DFT results

indium mercury oxide InHgO in P4/mmm; LDA; volume per atom: 18 A^3/atom
titanium iridium silicide TiIrSi in Pnma, +3.6% uniaxial strain along [010]; PBEsol; cell length a: 6.138 angstrom; lattice parameter b: 3.983 angstrom; lattice constant c: 7.110 angstrom; mass per unit volume: 10.24 g/cm3; mean nearest-neighbour distance: 2.468 angstrom; shortest Si–neighbor distance in the first coordination shell: 2.376 angstrom
WMoS4, sheet, -2% uniaxial strain in its plane, at right angles to a shortest lattice vector; HSE06@PBE; calculated smallest direct gap: 2.328 eV
MgZnSiO4 in I212121; PBEsol; longest center-to-vertex distance in the Mg coordination polyhedron: 1.970 angstrom
barium zirconium titanium oxide Ba₂ZrTiO₆ in Fm-3m; SevenNet-0 (machine-learned potential); volume per atom: 14 A^3/atom
indium sulfide InS in P-6m2; SevenNet-0+D3(BJ) (machine-learned potential); lowest zone-center optical phonon frequency (negative if imaginary): 20.85 cm^-1
Al₂PAs in R3m, -1.2% biaxial strain in the (0001) plane; PBEsol; cell length a: 3.894 angstrom; lattice constant c: 19.45 angstrom; mass per unit volume: 3.118 g/cm3; mean nearest-neighbour distance: 2.383 angstrom; shortest P–neighbor distance in the first coordination shell: 2.369 angstrom; longest center-to-vertex distance in the P coordination polyhedron: 2.377 angstrom
EuZnSe2 in Pnma; PBE+U; cell length a: 7.423 angstrom; lattice parameter b: 4.090 angstrom; lattice constant c: 13.88 angstrom
bcc Cu; PBEsol; DOS near E_F (about ±0.2 eV): 0.309 states/eV per atom; average band velocity magnitude at E_F: 10.89 10⁵ m/s; c11: 157.8 GPa; c12: 167.6 GPa; c44: 115.0 GPa
scandium indium nitride Sc₂InN₃ in C2/m, +3.6% shear strain between [010] and [001]; GLLB-SC; calculated smallest direct gap: 3.443 eV
orthorhombic tridymite (SiO₂) in C222₁, +3% uniaxial strain along [010]; r2SCAN; volume per atom: 15 A^3/atom; vs measured: unstrained SiO2 (C2221): volume = 15.08 Å³/atom (diffraction)
Ge₂BiSbTe₅ in R3m, at 3 GPa; rev-vdW-DF2; (V − V_0)/V_0: -7.032 %
barium copper phosphide BaCuP in P6₃/mmc; vdW-DF; volume per atom: 25 A^3/atom
ScInGa2N4 in Pm, +3% uniaxial strain along [100]; GLLB-SC; calculated E_gap: 2.4 eV
Mg3ZnS4 in C2/m, -2.4% biaxial strain in the (010) plane; r2SCAN (remark: doubtful); electron effective mass: 0.35 m₀
lead zirconium oxide PbZrO₃ in P4mm, +1.5% biaxial strain in the (001) plane; MACE-MPA-0 (machine-learned potential); energy relative to the unstrained structure: 3.601 meV/atom; mean in-plane stress σ_∥ (positive = tensile): 2.603 GPa
Ag in Fm-3m; r2SCAN; Poisson's ratio from the Hill-averaged bulk and shear moduli: 0.368; polycrystalline longitudinal elastic wave velocity v_l: 3.753 km s⁻¹; transverse sound velocity v_t of the polycrystalline aggregate: 1.715 km s⁻¹; θ_D^el: 222.5 K; vs measured: Poisson's ratio = 0.37 (fcc, annealed), longitudinal speed of sound = 3.65 km/s (isotropic), transverse speed of sound = 1.61 km/s (polycrystal, 295 K), Debye temperature = 215 K (fcc, 298 K)
Ba₂AsVO₆ in P4/mmm; PBE; enthalpy of formation: -2.2 eV atom⁻¹
Mg2AuAg in Fm-3m, -3% biaxial strain in the (111) plane; revPBE (remark: doubtful); energy relative to the unstrained structure: 16.91 meV/atom
titanium rhenium sulfide TiReS₄ in P-6m2; LDA; enthalpy of formation: -0.9 eV atom⁻¹
zinc indium gallium oxide Zn₃InGaO₆ in R3m; LDA; electron effective mass: 0.20 m₀; vs measured: Zn3InGaO6 (R-3m): electron mass = 0.2 m_e (Seebeck coefficient against carrier density)
PtNiGeSi in Pmn2₁, +1.6% uniaxial strain along [001]; CHGNet 0.3.0 (machine-learned potential); energy relative to the unstrained structure: 0.621 meV/atom; uniaxial normal stress (compression negative): 0.895 GPa
Zr2SSeTe2 in P3m1; LDA; DOS near E_F (about ±0.2 eV): 0.221 states/eV per atom
SnSi₃C₄ in P3m1, +2.25% biaxial strain in the (0001) plane; GW (G0W0 from PBEsol); calculated smallest direct gap: 3.462 eV
zinc tin oxide ZnSnO₃ in R32, at 7.5 GPa; PBEsol; ε(0): 13
Mg3ZnS2Se2 in I4/mmm, +1.5% uniaxial strain along [100]; MACE-MPA-0 (machine-learned potential); energy relative to the unstrained structure: 1.352 meV/atom; uniaxial normal stress (compression negative): 1.487 GPa
B3PAs2 in Imm2; GFN1-xTB (tight binding); electron effective mass: 0.37 m₀
layered perovskite Sr₂RuO₄ in I4/mmm; PBE; magnetic moment per atom: 0.0 Bohr magnetons per atom
intermetallic NbW₂Al in Fm-3m; optB88-vdW; DOS near E_F (about ±0.2 eV): 0.922 states/eV per atom; average band velocity magnitude at E_F: 4.404 10⁵ m/s
Sc2InGaO6 in P-6m2; SevenNet-0 (machine-learned potential); B_0: 163 GPa
Ba2NF in P-3m1, +4.5% biaxial strain in the (0001) plane, other dimensions held; PBE (remark: without LO-TO splitting); highest phonon wavenumber at q = 0 (without LO–TO splitting): 370 cm^-1
intermetallic MnFe₂Pd₄Pt₅ in Pmm2; PBEsol; calculated E_gap: 0.0 eV